Within DFT-r2SCAN, MnNiO6Sr2 [#166] is found to have a density of 5.60 g/cm³, an energy above competing phases of 54 meV/atom and a cohesive energy of 5.09 eV/atom. Ag2HfTe4Tl2 [#21] was studied in r2SCAN+rVV10, where its volume equals 32.1 Å³/atom. In the lab, FTl (Pma2) shows a volume of 21.63 Å³/atom (diffraction). FTl [#198] was studied in optB86b-vdW, where its volume equals 21.4 Å³/atom. Experiment gives NNbO (P21/c) a band gap of 2.1 eV (film). Within r2SCANh, baddeleyite-type NNbO [#14] is found to have a calculated least direct gap of 2.82 eV, a density of 6.40 g/cm³ and an energy above competing phases of -70 meV/atom. CrNaO4Rb [#147] was studied in DFT-r2SCAN, where its bulk modulus equals 27 GPa. CeF2O [#19] was studied in DFT-r2SCAN, where its shear modulus equals 46 GPa and its Young's modulus equals 125 GPa. Within DFT-r2SCAN, C4CdCuN4Rb [#119] is found to have a density of 2.43 g/cm³, an energy above competing phases of 401 meV/atom and a cohesive energy of 4.77 eV/atom. Experiment gives C5HfTa4 (Fm-3m) a Young's modulus of 459 GPa (ceramic, hot-pressed, 6.6% porosity). Within DFT-r2SCAN, C5HfTa4 [#87] is found to have a shear modulus of 226 GPa and a Young's modulus of 550 GPa. Within DFT-r2SCAN, Au4Hf5Rh2Sn6 [#8] is found to have a density of 11.11 g/cm³, a cohesive energy of 5.04 eV/atom and a states at Fermi level of 0.602 per eV per atom. Bi2NiFeO6 [P4mm] was studied in r2SCAN+U, where its volume equals 12.6 Å³/atom. BaCuS3Tb [#63] was studied in DFT-HSE06 (remark: 4f levels left out), where its calculated least direct gap equals 2.32 eV. Within HSEsol, Nb2S9 [C2] is found to have a calculated least direct gap of 2.24 eV, a density of 2.58 g/cm³ and an energy above competing phases of 161 meV/atom. LiNbF6 [C2/m] was studied in DFT-r2SCAN, where its volume equals 14.1 Å³/atom. Experiment gives F4Pb (I4/mmm) a formation enthalpy of -930 kJ/mol (298 K). Within r2SCAN+rVV10, F4Pb [#139] is found to have a formation energy of -2.07 eV/atom. Br2FSc [#71] was studied in r2SCAN+rVV10, where its volume equals 24.5 Å³/atom. double perovskite Cl6Cs2DyLi was studied in r2SCAN+rVV10, where its formation energy equals -2.53 eV/atom.